DFT results

Na2MnSn in P6/mmm was studied in r²SCAN, where its volume equals 35.7 Å³/atom. NiZrSe2 in P3m1 was studied in r²SCAN, where its volume equals 19.5 Å³/atom. Within GGA-PBE, BiMnO3 in C2/c is found to have a volume of 12.5 Å³/atom. Within r2SCAN+D4, GaGeI5 in P-1 is found to have a volume of 41.5 Å³/atom. Within GGA-PBEsol, NaLi2AlH6 in P-3 is found to have a volume of 9.7 Å³/atom. Within r²SCAN, La2FeSb4 in P-4m2 is found to have a volume of 28.6 Å³/atom. Fr4Sb2S5 in P2/c was studied in r2SCAN+rVV10, where its volume equals 39.9 Å³/atom. Within r²SCAN, FrCuF3 in C222_1 is found to have a volume of 17.9 Å³/atom. BeAl2S4 in Pc was studied in r²SCAN, where its volume equals 19.4 Å³/atom. LaRuC in P4/nmm (treated as non-magnetic) was studied in GGA-PBE, where its volume equals 19.7 Å³/atom. KBi2O4 in R32 was studied in r2SCAN+rVV10, where its volume equals 20.8 Å³/atom. Within r2SCAN+U, BaMn3O4 in P2_1/m is found to have a volume of 15.1 Å³/atom. Within r2SCAN+U, Cr3O4 in I41/amd is found to have a volume of 10.4 Å³/atom. SOCl2 in P21/c was studied in r2SCAN+D4, where its volume equals 25.2 Å³/atom. ThCr2Si2-type SrCo2Si2 in I4/mmm was studied in GGA-PBE, where its volume equals 16.6 Å³/atom. Within r²SCAN, RbLuV2O7 in R3 is found to have a volume of 18.0 Å³/atom. Hf3Pb in Pm-3m was studied in r²SCAN, where its volume equals 22.1 Å³/atom. BaFe3Ti4O12 in Im-3 was studied in r2SCAN+U, where its volume equals 10.8 Å³/atom. RbPt2Se3 in R-3m was studied in GGA-PBE, where its volume equals 32.6 Å³/atom. Li3BO3 in R3m was studied in r²SCAN, where its volume equals 9.1 Å³/atom. In experiments on Li3BO3 (P21/c), the volume is 8.74 Å³/atom (diffraction). RbNiAuF6 in I-4 was studied in r2SCAN+U, where its volume equals 16.5 Å³/atom. Within r2SCAN+rVV10, Rb2PaTaSe6 in P63/mmc is found to have a volume of 31.6 Å³/atom. Within r2SCAN+rVV10, Be4OF6 in Pmn2_1 is found to have a volume of 9.9 Å³/atom. Within GGA-PBE, Cs2Mg3SnSb4 in P42/mcm is found to have a volume of 36.4 Å³/atom. MnAs2O5 in P1 was studied in r2SCAN+U, where its volume equals 15.4 Å³/atom. Within GGA-PBE, LuTa3B5 in Cmcm is found to have a volume of 11.2 Å³/atom. Within r²SCAN, SrAgO2 in C2/m is found to have a volume of 15.5 Å³/atom. palmierite-type Ba3Nb2O8 in R-3m was studied in r²SCAN, where its volume equals 17.4 Å³/atom. As measured, Ba3Nb2O8 (R-3m) has a volume of 17.29 Å³/atom (diffraction). Hg2TeS in P3_221 was studied in r2SCAN+rVV10, where its volume equals 27.8 Å³/atom. SrRh6As4 in P-6m2 was studied in r²SCAN, where its volume equals 15.8 Å³/atom. Experiment gives it a volume of 15.66 Å³/atom (diffraction). Y2MgS3F2 in I4/mmm was studied in r²SCAN, where its volume equals 17.0 Å³/atom. CsInI3 in Pm-3m was studied in r2SCAN+rVV10, where its volume equals 44.0 Å³/atom.